{"compound": "MoSiC2", "space_group": "P3m1, No. 156", "method": "vdW-DF", "remark": "doubtful: it includes the strain energy of another functional's geometry", "E_f [eV atom⁻¹]": 0.20}
{"compound": "monoclinic InSe", "space_group": "C2/m", "system": "sheet, 1 layer", "method": "r²SCAN+D3(BJ)", "E_f [eV atom⁻¹]": -0.52}
{"compound": "MgIn2S4", "space_group": "Fd-3m, No. 227", "method": "RPBE", "E_f [eV atom⁻¹]": -0.81}
{"compound": "HfZr2TaS8", "space_group": "P3m1, No. 156", "method": "PBE+D3(BJ)", "E_f [eV atom⁻¹]": -1.51}
{"compound": "BaCl2", "space_group": "P-62m, No. 189", "experimental value": "BaCl2 (Pnma): formation enthalpy = -855 kJ/mol (298 K)", "method": "DFT (PBEsol)", "E_f [eV atom⁻¹]": -2.65}
{"compound": "B2CTe", "space_group": "P3m1", "method": "DFT-LDA", "E_f [eV atom⁻¹]": 0.83}
{"compound": "TiSi", "space_group": "Cmmm, No. 65", "experimental value": "TiSi (Pnma): formation enthalpy = -143 kJ/mol (mass spectrometry)", "method": "DFT (PBE)", "E_f [eV atom⁻¹]": -0.53}
{"compound": "SnGe5", "space_group": "C2/m, No. 12", "method": "SevenNet-0 (machine-learned potential)", "E_f [eV atom⁻¹]": 0.02}
{"compound": "HfZrS4", "space_group": "C2/m, No. 12", "method": "optB88-vdW", "remark": "doubtful: it includes the strain energy of another functional's geometry", "E_f [eV atom⁻¹]": -1.78}
{"compound": "AgTiGe", "space_group": "P-62m, No. 189", "method": "PET-OMat-S (machine-learned potential)", "E_f [eV atom⁻¹]": -0.21}
{"compound": "L12 Fe3Ni", "method": "MACE-MPA-0 (machine-learned potential)", "E_f [eV atom⁻¹]": 0.04}
{"compound": "Cd3ZnTe4", "space_group": "P-43m", "method": "DFT (PBE)", "E_f [eV atom⁻¹]": -0.45}
{"compound": "Ge4STe2Se", "space_group": "Pm, No. 6", "method": "rVV10", "E_f [eV atom⁻¹]": -0.18}
{"compound": "B2Te5", "space_group": "I4/m, No. 87", "method": "PBE+D3(BJ)", "remark": "doubtful: it includes the strain energy of another functional's geometry", "E_f [eV atom⁻¹]": 0.23}
{"compound": "BP", "space_group": "R-3m", "experimental value": "BP (cubic, F-43m): formation enthalpy = -27.6 kcal/mol (298 K)", "method": "SevenNet-l3i5 (machine-learned potential)", "E_f [eV atom⁻¹]": -0.36}
{"compound": "BaNiS2", "space_group": "P4/nmm, No. 129", "method": "SevenNet-l3i5 (machine-learned potential)", "E_f [eV atom⁻¹]": -1.22}
{"compound": "ZrTa5C6", "space_group": "C2/m", "method": "PET-MAD-S 1.6 (machine-learned potential)", "E_f [eV atom⁻¹]": -0.79}
{"compound": "Ni2GeSi", "space_group": "P2_1/m, No. 11", "method": "r2SCAN meta-GGA", "E_f [eV atom⁻¹]": -0.37}
{"compound": "Ta2NbGe6", "space_group": "C222, No. 21", "method": "RPBE", "remark": "doubtful: it includes the strain energy of another functional's geometry", "E_f [eV atom⁻¹]": -0.20}
{"compound": "CdZn5S2O4", "space_group": "P3m1", "method": "DFT-LDA", "E_f [eV atom⁻¹]": -1.22}
{"compound": "B3C6PN2", "space_group": "P1", "method": "WC", "remark": "doubtful: it includes the strain energy of another functional's geometry", "E_f [eV atom⁻¹]": 0.00}
{"compound": "YSi2TaO8", "space_group": "I-4, No. 82", "method": "vdW-DF-C09", "remark": "doubtful: it includes the strain energy of another functional's geometry", "E_f [eV atom⁻¹]": -3.17}
{"compound": "HfZrO4", "space_group": "P21/m", "method": "DFT (PBE)", "E_f [eV atom⁻¹]": -3.45}
{"compound": "Hg2SSe", "space_group": "Cm, No. 8", "method": "PET-OMat-S (machine-learned potential)", "E_f [eV atom⁻¹]": -0.15}
{"compound": "ZrTiO4", "space_group": "I-4m2, No. 119", "experimental value": "ZrTiO4 (alloy, Pbcn): formation enthalpy = -2024 kJ/mol (298 K, oxide-melt solution calorimetry)", "method": "DFT (PBE)", "remark": "doubtful: it includes the strain energy of another functional's geometry", "E_f [eV atom⁻¹]": -3.20}
{"compound": "Al7GaTe4Se4", "space_group": "R3m, No. 160", "method": "DFT-LDA", "remark": "doubtful: it includes the strain energy of another functional's geometry", "E_f [eV atom⁻¹]": -0.49}
{"compound": "Pt2Pd2Se4Te3S", "system": "sheet", "method": "MS2", "remark": "doubtful: it includes the strain energy of another functional's geometry", "E_f [eV atom⁻¹]": -0.20}
{"compound": "thenardite (Na2SO4)", "space_group": "Fddd, No. 70", "experimental value": "formation enthalpy = -328.3 kcal/mol (298 K)", "method": "DFT (PBE)", "E_f [eV atom⁻¹]": -1.78}
{"compound": "ScGe2SbSe5", "space_group": "P3m1, No. 156", "method": "r2SCAN meta-GGA", "remark": "doubtful: it includes the strain energy of another functional's geometry", "E_f [eV atom⁻¹]": -0.67}
{"compound": "Pa4S7O", "space_group": "P-43m, No. 215", "method": "MACE-MPA-0 (machine-learned potential)", "E_f [eV atom⁻¹]": -1.77}
{"compound": "BPC2", "space_group": "P222_1, No. 17", "method": "PET-OMat-S (machine-learned potential)", "E_f [eV atom⁻¹]": 0.19}
{"compound": "Al2PCl", "space_group": "Pmn2_1, No. 31", "system": "2D sheet, 1L nanosheet", "method": "PBE+D3(BJ)", "E_f [eV atom⁻¹]": -0.56}